Calculations on Ta2WPtSe8 (P3m1) with HSE06 hybrid DFT yield an electronic density of states near the Fermi level (within about 0.4 eV) of 0.421 states/eV per atom.

With r2SCAN meta-GGA, we obtain for Sc2Cu2Zn (Immm) a ΔH_f of -0.3 eV per atom.

With PET-OMAD-S (machine-learned potential), we obtain for triclinic CsTaOBrCl3 (P1) (remark: without LO-TO splitting) an ω_max(Γ) of 512 cm^-1.

Calculations on hexagonal MoN2 (molybdenum dinitride) (P-6m2) with PET-MAD-S 1.6 (machine-learned potential) yield a wavenumber of the lowest-lying optical phonon at the Brillouin zone centre (negative if imaginary) of 538.5 cm^-1, a Tr(κ_L)/3 at room temperature of 190.2 W/m-K, a lattice thermal conductivity perpendicular to the c axis at room temperature of 186.2 W/m-K, a κ_L,c(300 K) of 198.1 W/m-K and an average lattice thermal conductivity of the isotopically pure crystal at room temperature of 252.5 W/m-K.

Calculations on LaPtIn3 (I4mm) with PET-OMAD-S (machine-learned potential) (remark: doubtful: it relaxed to a cell whose proportions differ from the given one's by over 8%) yield a ΔH_f of -0.6 eV per atom.

Calculations on tetragonal HfSnO4 (I-4m2) (+1.6% biaxial strain in the (110) plane, other dimensions held) with GGA-PBEsol yield an energy relative to the unstrained structure of 7.396 meV atom⁻¹ and a mean in-plane stress σ_∥ (positive = tensile) of 5.562 GPa.

With GGA-PBEsol, we obtain for hexagonal LaCu3Al2 (P6/mmm) (remark: doubtful) an electronic density of states near the Fermi level (within about 0.2 eV) of 0.445 states/eV per atom.

With HSE06 hybrid DFT, we obtain for monoclinic ordered Sc2Se1.5S0.5Te (C2) a volume of 26 Å³/atom.

Calculations on orthorhombic Ga5BP6 (Pmm2) with WC (remark: doubtful: it includes the strain energy of another functional's geometry) yield a ΔH_f of -0.3 eV per atom.

With r2SCAN+D3(BJ)+SOC, we obtain for monoclinic TaNb2Te6H3 (Cm) a computed lowest direct bandgap of 1.314 eV.

With HSE06 hybrid DFT, we obtain for omega-titanium (+0.75% uniaxial strain along [0001]) a wavenumber of the lowest-lying optical phonon at the Brillouin zone centre (negative if imaginary) of 124.8 cm^-1.

With r2SCAN+rVV10, we obtain for orthorhombic Sr2CuO3 (distrontium cuprate) (Immm) (+2% uniaxial strain along [001]) a volume of 14 Å³/atom. Experimentally, unstrained Sr2CuO3 (Immm) has a volume of 14.54 Å³/atom (diffraction).

With GGA-PBEsol, we obtain for trigonal Zr2O (P-3m1) an electronic density of states near the Fermi level (within about 0.2 eV) of 0.329 states/eV per atom, a Fermi velocity averaged over the Fermi surface of 4.792 10⁵ m/s, a VRH shear modulus G of 88.42 GPa, a VRH-averaged elastic modulus E of 226.8 GPa, a C11 of 306.3 GPa and a C12 of 95.83 GPa.

With AM05, we obtain for monoclinic Zn3Pt6CoNi2 (C2/m) (remark: doubtful: it includes the strain energy of another functional's geometry) a ΔH_f of -0.4 eV per atom.

With HSE03, we obtain for SrMgAgSn2 (I-4m2) (-1.5% uniaxial strain along [001]) a volume of 27 Å³/atom.

With r2SCAN meta-GGA, we obtain for tetragonal Ga2Te5 (digallium pentatelluride) (I4/m) a volume of 33 Å³/atom.

With N12, we obtain for orthorhombic CdSnO3 (cadmium metastannate) (Cmcm) a m_e* of 0.16 m0.

With rev-vdW-DF2, we obtain for PtSnTe3S (P3m1) (-1% uniaxial strain along [11-20]) an electronic density of states near the Fermi level (within about 0.2 eV) of 0.497 states/eV per atom, an energy relative to the unstrained structure of 0.461 meV atom⁻¹ and a uniaxial stress (tension positive) of -0.612 GPa.

Calculations on BaZrN2O8 (P-3m1) with HLE16 (remark: doubtful) yield a directionally averaged hole effective mass (harmonic mean) of 3.435 m0.

With DFT-LDA, we obtain for tetragonal ordered Co2Si0.5Ge0.5 (P4/mmm) an electronic density of states near the Fermi level (within about 0.4 eV) of 1.404 states/eV per atom.

With r2SCAN meta-GGA, we obtain for TiRh4 (I4/m) a volume of 14 Å³/atom.

With GGA-PBEsol, we obtain for ScCoZn (Imma) a ΔH_f of -0.3 eV per atom.

With HSE06 hybrid DFT, we obtain for cubic Ba2SrWO6 (Fm-3m) (on the lattice of Ba2CaWO6) (remark: without LO-TO splitting) an ω_max(Γ) of 929 cm^-1.

With r2SCAN meta-GGA, we obtain for tetragonal VHfCN (I-4m2) an electronic density of states near the Fermi level (within about 0.2 eV) of 0.422 states/eV per atom.